{"compound": "HfPd2P2", "space_group": "P-3m1", "method": "DFT (PBEsol)", "lowest zone-centre optic mode frequency (negative when imaginary) [1/cm]": 116.7, "phonon-limited in-plane resistivity ρ_ab at 300 K [μΩ cm]": 21.94, "c-axis ρ_e-ph at 300 K [μΩ cm]": 20.33, "electron-phonon coupling constant λ": 0.590, "electronic MFP λ_e (T = 300 K) [nm]": 4.378}
{"compound": "RbAlSiO4", "space_group": "I-4", "method": "RS-DDH", "theoretical band gap [eV]": 8.4}
{"compound": "CuHg2InTe4", "space_group": "Cm", "system": "(010) biaxial strain, ε = +3.6%", "method": "DFT (PBEsol)", "cell volume per atom [Å³ per atom]": 33}
{"compound": "HgPbS2", "space_group": "Cm", "method": "r2SCAN+rVV10", "E_f [eV atom⁻¹]": -0.4}
{"compound": "SrCuGa2Sn", "space_group": "Imm2", "system": "lattice fixed to that of SrAuGa2Sn", "method": "MGGAC", "theoretical band gap [eV]": 0.0}
{"compound": "InAlTe3", "space_group": "C2/m", "method": "rVV10", "lowest zone-centre optic mode frequency (negative when imaginary) [1/cm]": 26.92}
{"compound": "ZnGa4P4S", "space_group": "R3m", "system": "(11-20) biaxial strain, ε = +1%", "method": "DFT (PBEsol)", "cell volume per atom [Å³ per atom]": 20}
{"compound": "Pb3Ge5", "space_group": "Amm2", "method": "r2SCAN meta-GGA", "lowest zone-centre optic mode frequency (negative when imaginary) [1/cm]": 24.69}
{"compound": "ScHfTi4", "space_group": "P-6", "method": "HSE06 hybrid DFT", "speed of sound (shear waves, polycrystal) [km/s]": 3.208, "Debye temperature derived from elastic moduli [K]": 396.4}
{"compound": "CaSnF6", "space_group": "Fm-3m", "method": "DFT (PBEsol)", "cell volume per atom [Å³ per atom]": 19}
{"compound": "MgSn2Sb2", "space_group": "Cmc21", "method": "vdW-DF3-opt2", "DOS near E_F (about ±0.2 eV) [states/eV per atom]": 0.225}
{"compound": "cubic Laves phase LaIr2", "system": "lattice fixed to that of NdIr2", "method": "DFT (PBEsol)", "DOS near E_F (about ±0.2 eV) [states/eV per atom]": 0.538}
{"compound": "MgTiN2", "space_group": "R-3m", "method": "RPA@r2SCAN", "E_f [eV atom⁻¹]": -1.4}
{"compound": "FeN4", "space_group": "P-1", "method": "DFT (PBEsol)", "magnetic moment [Bohr magnetons per atom]": 0.0}
{"compound": "Sr2ZrO4", "space_group": "Pbam", "method": "r2SCAN meta-GGA", "remark": "without LO-TO splitting", "top zone-centre optical mode [1/cm]": 631}
{"compound": "wurtzite CdS", "space_group": "P63mc", "system": "at 3 GPa", "method": "DD-r2SCANH", "theoretical band gap [eV]": 2.7, "lab value": "CdS (P63mc) at ambient pressure: band gap = 2.4 eV (295 K)"}
{"compound": "Mn2AgAl3", "space_group": "P4/mmm", "method": "DFT (PBEsol)", "length of lattice vector a [Å]": 2.767, "cell parameter along the c axis [Å]": 10.77, "density [g/cm3]": 6.016, "mean nearest-neighbour (NN) spacing [Å]": 2.588, "average distance between Mn and its 8 nearest neighbours [Å]": 2.558}
{"compound": "LuNbO4", "space_group": "C2/m", "method": "HSE12", "theoretical direct gap E_g,dir [eV]": 5.854}
{"compound": "AgInAt4", "space_group": "I-4", "system": "(001) biaxial strain, ε = -1.6%", "method": "DFT (PBEsol)", "remark": "without LO-TO splitting", "top zone-centre optical mode [1/cm]": 150}
{"compound": "LiH", "space_group": "R3m", "system": "-4.5% biaxial strain in the (0001) plane", "method": "r2SCAN+D4", "lowest zone-centre optic mode frequency (negative when imaginary) [1/cm]": 243.6, "average electronic part of the relative permittivity": 3.856, "mean long-wavelength refractive index": 1.964, "refractive index difference n_e − n_o": 0.035, "lab value": "unstrained LiH (Fm-3m): refractive index = 1.9 (prism indices at 436-589 nm extrapolated to infinite wavelength); unstrained LiH (NaCl type, Fm-3m): electronic permittivity = 3.6 (infrared reflectivity oscillator fit)"}
{"compound": "Ga2NAs", "space_group": "P-4m2", "system": "+3% shear, axes [110] and [001]", "method": "PET-OMat-S (machine-learned potential)", "strain energy [meV atom⁻¹]": 3.094, "shear stress [GPa]": 1.911}
{"compound": "Li2BaCaSb2", "space_group": "P-3m1", "method": "HSE06 hybrid DFT", "lowest zone-centre optic mode frequency (negative when imaginary) [1/cm]": 71.08}
{"compound": "ZrWVN2", "space_group": "Cc", "method": "DFT (PBEsol)", "Debye temperature derived from elastic moduli [K]": 533.9}
{"compound": "K2ZnGeCl6", "space_group": "R3", "method": "DFT (PBEsol)", "theoretical band gap [eV]": 3.4}
{"compound": "Cs2AuInH6", "space_group": "Cm", "method": "PET-OMat-S (machine-learned potential)", "bulk modulus K [GPa]": 7}
{"compound": "Zn8SnGe3O16", "space_group": "Cm", "method": "HSE06 hybrid DFT", "density [g/cm3]": 6.086, "mean nearest-neighbour (NN) spacing [Å]": 1.894, "length of lattice vector a [Å]": 14.71, "unit cell dimension b [Å]": 5.920, "cell parameter along the c axis [Å]": 8.570, "angle between the a and c axes of the conventional cell [degrees]": 125.3}
{"compound": "A-type Y2O3", "method": "DFT (PBEsol)", "cell volume per atom [Å³ per atom]": 13, "lab value": "Y2O3 (Ia-3): volume = 15.07 Å³/atom (298 K, diffraction)"}
{"compound": "Bi5SbWO12", "space_group": "P1", "system": "+4.5% biaxial strain in the (010) plane, other dimensions held", "method": "r2SCAN meta-GGA", "mean nearest-neighbour (NN) spacing [Å]": 2.024, "minimum distance from Bi to its nearest neighbors [Å]": 2.102}
{"compound": "MgHf2C", "space_group": "R-3m", "method": "DFT (PBEsol)", "E_f [eV atom⁻¹]": -0.5}
{"compound": "ordered In0.25Ga0.75P", "space_group": "P3m1", "method": "PET-OMat-S (machine-learned potential)", "remark": "without LO-TO splitting", "top zone-centre optical mode [1/cm]": 366}
{"compound": "SrCa3N2Br2", "space_group": "Pm", "method": "PET-OMAD-S (machine-learned potential)", "cell volume per atom [Å³ per atom]": 21}
{"compound": "ordered Mg0.4Zn0.6O", "space_group": "I-4m2", "system": "(001) biaxial strain, ε = -2%", "method": "DD-r2SCANH", "theoretical band gap [eV]": 4.1, "lab value": "Mg0.4Zn0.6O (alloy, wurtzite, P63mc): optical gap = 4.35 eV (film, 298 K, approximate, excitonic absorption edge, barrier layers, optical transmittance)"}